Calculated properties

* yttrium trifluoride (space group No. 194): PBE0-1/3 calculated VBM–CBM gap 11.69 eV
* CoFeV (space group No. 129): LAK (remark: doubtful) formation energy per atom -0.05 eV atom⁻¹
* Ga3In3PSb5 (space group No. 25): BEEF-vdW absorption index k at 193 nm 2.258
* TaZr2Ru4Ge2Si2 (space group Immm): r2SCAN-L (remark: doubtful: it includes the strain energy of another functional's geometry) formation energy per atom -0.55 eV atom⁻¹
* wurtzite beryllia: r²SCAN effective mass of electrons 0.58 m0
* TaSe2 (space group R-3m), +1.6% uniaxial strain along [1-100]: vdW-DF2 average volume per atom 26.0 Å3/atom; vs observed: unstrained TaSe2 (P63/mmc): volume 21.58 Å³/atom (diffraction)
* Ag2AlCa2Sn3 (space group No. 8), at 0.5 GPa: r²SCAN D(E) averaged from about 0.2 eV below to about 0.2 eV above EF 0.387 states/eV per atom, VRH shear modulus G 19.84 GPa, Young's modulus E in the Hill approximation 53.41 GPa, Hill-averaged Poisson ratio 0.346, polycrystalline longitudinal elastic wave velocity vl 3.755 km s⁻¹, transverse sound velocity vt of the polycrystalline aggregate 1.823 km s⁻¹
* CrHg5Ni2O8 (space group No. 123): DFT-LDA (remark: doubtful: the run may have ended in a false, metastable or unconverged electronic or spin state) D(E) averaged from about 0.4 eV below to about 0.4 eV above EF 0.972 states/eV per atom, maximum site-projected spin moment 0.000 μB